Computed values

potassium lanthanum telluride KLaTe2 (R-3m); HSEsol; net magnetization 0.00 Bohr magnetons per atom
beta-GaS, temperature: 300, mass of: S, mass: 79.0; Boltzmann equation in r2SCAN+rVV10, with S's mass set to 79; coherence fraction κC/(κP + κC) at 300 K from r2SCAN BTE calculations with one element's mass modified 0.16 %; four-phonon scattering fraction for heat-carrying modes at 300 K from the Boltzmann transport equation with r2SCAN and an altered atomic mass for one element 11.5 %; phonon mean free path at 50% cumulative lattice thermal conductivity at 300 K (BTE, r2SCAN, one element's mass changed) 119.4 nm; κph,a (300 K, r2SCAN BTE, modified mass for one atomic species) 34.21 W/(m K); phonon thermal conductivity along the b axis at T = 300 K from r²SCAN Boltzmann transport calculations with the mass of one atomic species modified 34.21 W/(m K); c-axis lattice thermal conductivity at 300 K from the Boltzmann transport equation in r2SCAN with the atomic mass of one element altered 2.17 W/(m K)
CsFeF3 (C2/c); r2SCAN+U; enthalpy of formation -2.76 eV per atom
Sr2O(CN2) (C2/c); BSE on r2SCAN; C K-edge linear dichroism 19.00 Mb; Bethe-Salpeter exciton binding energy Eb of the first C 1s absorption peak 3.2 eV
B1 Sb1 Sc3 (Pm-3m); r2SCAN; ρ_calc 4.48 g/cm³; signed distance to the hull of all other phases (positive above) 59 meV/atom; cohesion energy 4.90 eV per atom; total density of states (TDOS) at EF 0.51 per eV per atom
Sc2CI2 (R-3m); HSE06+D3; volume per atom 21.8 Å^3/atom
Ti4SnSi3 (P21/m); r2SCAN; fraction of the positive contribution to thermal expansion canceled by modes with negative Grüneisen parameters at 300 K (r2SCAN) 0.00 %; fully quasi-harmonic mean linear thermal expansivity at T = 300 K computed with r2SCAN 9.6 10⁻⁶/K
Hf-Zr compound HfZr7 (P-6m2); r2SCAN; net magnetization 0.00 Bohr magnetons per atom
sodium cadmium indium telluride NaCd2InTe4 (I-42m); r2SCAN; EPC constant λ at a p-type doping level of 0.1 holes/atom (r2SCAN) 0.58; logarithmic average phonon frequency ω_log at 0.1 holes per atom in r2SCAN 3.9 meV
silver aluminum telluride AgAlTe2 (I-42d); strained cells' levels (r2SCAN, without spin-orbit coupling); deformation potential constant E1 for electrons 6.6 eV
thorium nickel carbide Th6NiC4 (Cmcm); r2SCAN; ρ_calc 10.79 g/cm³; signed distance to the hull of all other phases (positive above) 13 meV/atom; cohesion energy 6.82 eV per atom; total density of states (TDOS) at EF 0.75 per eV per atom
Ta2Cr2C3 (C2/m), wavelength: 633, thickness: 10; PBEsol; lowest plasma energy Ep over electric-field directions 2.28 eV; ωp,mid/ωp,max (principal values) 0.86; optical reflectance for 633 nm light 55 %; −ε1/ε2 at 633 nm 0.00; L* 76; a* value 4
calcium bismuth oxide CaBi2O4 (C2/m); HSE06; theoretical minimum direct energy gap 3.18 eV; theoretical band gap including spin-orbit coupling 2.81 eV
magnesium indium nitride Mg2InN (P6_3/mmc); Boltzmann equation in the hybrid HSE06; κC/(κP + κC) at 300 K (phonon BTE, HSE06) 1.02 %; HSE06 average phonon linewidth-to-frequency ratio at 300 K 3.6 %
takedaite (Ca3(BO3)2); r2SCAN0; volume per atom 11.4 Å^3/atom [expt.: volume 11.59 Å³/atom (diffraction)]
calcium niobium oxide Ca2Nb2O7 (Fd-3m); r2SCAN; compression modulus 155 GPa
Cd1 In1 P1 Se1 (Pmn2_1), temperature: 300; Boltzmann equation in r2SCAN+rVV10; mean κ_lat at T = 300 K obtained by solving the phonon Boltzmann equation with r2SCAN force constants 7.49 W/(m K); lowest directional κL at 300 K (r2SCAN+vdW) 6.03 W/(m K); lattice thermal conductivity anisotropy κ_max/κ_min at 300 K (dispersion-corrected r2SCAN) 1.45; average frequency-normalised phonon broadening at 300 K from r2SCAN including dispersion interactions 1.5 %; fraction of the phonon thermal conductivity carried by interband tunneling at 300 K (r2SCAN BTE) 1.10 %
barium silver oxide BaAg2O4 (I4_1/a); r2SCAN+U; κL along a at 300 K (BTE, r2SCAN+U) 9.47 W/(m K); r2SCAN+U phonon thermal conductivity in the b direction at 300 K from the Boltzmann transport equation 9.47 W/(m K); κph ∥ c (300 K, BTE, r2SCAN with Hubbard U) 10.09 W/(m K); phonon thermal conductivity κph in the direction where it is highest, from the Boltzmann equation with r2SCAN+U at 300 K 10.09 W/(m K); phonon mean free path at 50% cumulative lattice thermal conductivity at 300 K (BTE, r2SCAN+U) 72.1 nm; average κL at 300 K without isotope scattering (r2SCAN+U, phonon BTE) 9.73 W/(m K)
In1 S3 Si1 (P-31m); Boltzmann equation in r2SCAN+rVV10; fraction of the phonon thermal conductivity carried by interband tunneling at 300 K (r2SCAN BTE) 2.69 %; mean relative phonon linewidth at 300 K (BTE, r2SCAN) 1.87 %
Bi2 Si1 Zn1 (I-42d), (103)-oriented surface; r2SCAN+rVV10; γ_surf 0.64 J m-2
nickel gallium silicide Ni4Ga3Si (R3), (10-11)-oriented surface, nonmagnetic calculation; r2SCAN; γ_surf 1.50 J m-2
orthorhombic MgGeN2; r2SCAN+rVV10; volume per atom 11.7 Å^3/atom
Y3U2Ru4 (C2/m); r2SCAN; net magnetization 0.00 Bohr magnetons per atom
gallium aluminum nitride GaAl3N4 (Pmn2_1); r2SCAN; shear elastic modulus 128 GPa; modulus of elasticity in tension 318 GPa
strontium copper ruthenium oxide SrCu3Ru4O12 (Im-3), (411)-oriented surface; r2SCAN; γ_surf 1.53 J m-2
ludwigite-type Cu2GaO2(BO3); r2SCAN+U with the gap of HSE06, with independent particles; film extinction coefficient at 248 nm 0.36; n_film(248 nm) 2.21
Sr3GaWO7 (I4mm); r2SCAN+U; compression modulus 132 GPa
Fe-Pt compound Fe5Pt (Cmmm), (130)-oriented surface; r2SCAN; γ_surf 2.47 J m-2
Cd3 S1 Te2 (P3m1); Boltzmann equation in r2SCAN; mean κ_lat at T = 300 K obtained by solving the phonon Boltzmann equation with r2SCAN force constants 3.61 W/(m K); smallest principal value of the lattice thermal conductivity tensor at 300 K from the Boltzmann transport equation with r²SCAN 3.52 W/(m K); κL,max/κL,min at 300 K (r2SCAN, BTE) 1.04; mean relative phonon linewidth at 300 K (BTE, r2SCAN) 2.97 %; fraction of the phonon thermal conductivity carried by interband tunneling at 300 K (r2SCAN BTE) 2.29 %
Pt5Cu2Ge (Cmmm); r2SCAN; enthalpy of formation -0.25 eV per atom
Hf-Zn-Al compound HfZn2Al (P4/mmm); r2SCAN; ρ_calc 8.66 g/cm³; signed distance to the hull of all other phases (positive above) -10 meV/atom; cohesion energy 3.58 eV per atom; total density of states (TDOS) at EF 0.27 per eV per atom
Ca1 O4 Sr1 (C2); r2SCANh; theoretical minimum direct energy gap 5.21 eV; ρ_calc 3.85 g/cm³; signed distance to the hull of all other phases (positive above) 20 meV/atom